First-principles data

- c-boron nitride(110), d_slab = 7.7 Å: LDA ionization potential 6.89 eV
- rhombohedral antimony(III) telluride, 2D slab, number of layers: 2: HSE06 ionization potential 5.00 eV
- In2 S1 Se1 (space group P6₃mc), 2D slab, 1-layer: HSE06@PBE (remark: doubtful) ionization potential 6.78 eV
- Ge1 O4 Sn1(100) (space group Cmmm), d_slab = 16.3 Å: PBE0@PBE ionization potential 9.62 eV
- alpha-arsenic tritelluride, 2D slab, 1-layer: r2SCAN ionization potential 4.82 eV
- Ga2SeS, sheet: HSE06@PBE (remark: doubtful) ionization potential 6.58 eV
- zinc-blende GaSb (space group F-43m), (110) surface, 4.3 Å film: HSE06@PBE ionization potential 5.11 eV; vs measured: ionisation energy = 4.91 eV ((110) face)
- Al2 B1 In1 Sb4(11-20) (space group R3m), d_slab = 10.5 Å: r2SCAN ionization potential 4.68 eV
- B1 Cs1 Se3(001) (space group P2₁/c), d_slab = 11.8 Å: PBE ionization potential 4.61 eV
- AlTaO₄ (aluminum tantalate) (space group I-4m2), (100) facet, d_slab = 5.7 Å: LDA ionization potential 6.34 eV
- LiAgF4 (space group P21/c), (001) surface, 4.0 Å film: r2SCAN ionization potential 8.63 eV
- CdI2-type magnesium iodide (space group P-3m1), 2D slab, number of layers: 2: HSE06+D3(BJ) ionization potential 7.01 eV
- calcium aluminum silicide (CaAl₂Si₂) (space group P-3m1), (11-20) facet, d_slab = 8.3 Å: LDA ionization potential 4.04 eV
- silicon-III(001), 10.0 Å film with H-terminated surfaces: HSE06 ionization potential 4.62 eV
- α-cristobalite gallium phosphate(110), d_slab = 9.7 Å: LDA ionization potential 8.39 eV
- Y2ScInN4 (space group C2/m), (010) surface, 5.0 Å film: PBE ionization potential 2.98 eV